Calculations on Cu substituting for Zn in MgZnGeO4 (Imma) (1 in 4) with SCAN yield a computed widest gap near the Fermi level of 0.649 eV and a computed gap between filled and empty levels of 0.409 eV. Calculations on a neutral missing O atom (10-fold site) in Hf3ZrO8 (I-42m) (24 atoms/cell) with DFT-r2SCAN yield a computed widest gap near the Fermi level of 2.850 eV and a computed gap between filled and empty levels of 1.407 eV. With GFN1-xTB (tight binding), we obtain for a neutral Li interstitial in GeSi3 (P3m1) (36-atom cell) a computed widest gap near the Fermi level of 0.290 eV and a computed gap between filled and empty levels of 0.000 eV. Measurements on PbGeO3 (phase not stated) find an optical gap of 3.94 eV (powder, nanostructure, flower-like microstructures of nanorods 100-300 nm wide, optical absorption edge). With DFT-PBE, we obtain for a neutral missing Ge atom in lead metagermanate (R-3c) (40 atoms/cell) a computed widest gap near the Fermi level of 1.496 eV and a computed gap between filled and empty levels of 0.000 eV. With DFT-r2SCAN, we obtain for BeHg3Zn2S6 (Cm) a computed widest gap near the Fermi level of 0.906 eV and a computed gap between filled and empty levels of 0.906 eV. When YPO4 (I41/amd) is measured, the optical gap is 8.55 eV (powder, 7 K, exciton peak in VUV luminescence excitation spectrum). With DFT-PBEsol, we obtain for xenotime yttrium orthophosphate (I4_1/amd) a computed widest gap near the Fermi level of 5.967 eV and a computed gap between filled and empty levels of 5.967 eV. Calculations on Sb replacing Ti (site 1 of 2) in BaSr2Ti3O9 (P-3m1) (1 out of 9) with DFT-r2SCAN yield a computed widest gap near the Fermi level of 2.453 eV and a computed gap between filled and empty levels of 0.000 eV. Experiment gives BaAg2SnSe4 (I222) a band gap of 1.42 eV (298 K, diffuse reflectance). With LAK, we obtain for BaAg2SnSe4 (I222) (remark: doubtful) a computed widest gap near the Fermi level of 0.736 eV. With DFT (LDA), we obtain for Li6VBr8 (I4/mmm) a computed widest gap near the Fermi level of 2.399 eV and a computed gap between filled and empty levels of 1.013 eV. Calculations on Ga2SeS (P-6m2) with HSE03 yield a computed widest gap near the Fermi level of 1.718 eV and a computed gap between filled and empty levels of 1.718 eV. With HSE06@PBE, we obtain for a neutral Ga-on-Al antisite (site 2 of 2) in InGaAl2N4 (P2221) (32-atom cell) a computed widest gap near the Fermi level of 2.887 eV and a computed gap between filled and empty levels of 2.887 eV. Calculations on C replacing P in Y2PF3 (Cmmm) (1 out of 4) with HSE06@PBE yield a computed widest gap near the Fermi level of 1.794 eV, a computed gap between filled and empty levels of 1.794 eV, a net spin moment of the cell of 1 μB and a largest spin moment on one atom of 0.220 μB. Calculations on Sc2In2GaN5 (R3m) with DFT-r2SCAN yield a computed widest gap near the Fermi level of 1.453 eV and a computed gap between filled and empty levels of 1.453 eV. When GaP (F-43m) is measured, the band gap is 2.24 eV (300 K). With DFT-PBE, we obtain for cubic gallium(III) phosphide a computed widest gap near the Fermi level of 1.614 eV and a computed gap between filled and empty levels of 1.614 eV. Measurements on PtS (tetragonal, B17, P42/mmc) find a band gap of 0.64 eV (polycrystal, thermal gap, p-type). With DFT-PBE, we obtain for P replacing S in cooperite (platinum monosulfide) (-0.75% (001) epitaxial strain, dopant fraction 1/16) a computed widest gap near the Fermi level of 0.413 eV and a computed gap between filled and empty levels of 0.000 eV. Experimentally, CdTe (P63mc) has a band gap of 1.47 eV (film, UV-Vis absorption). With mBJ, we obtain for wurtzite CdTe (P63mc) a computed widest gap near the Fermi level of 1.696 eV and a computed gap between filled and empty levels of 1.696 eV.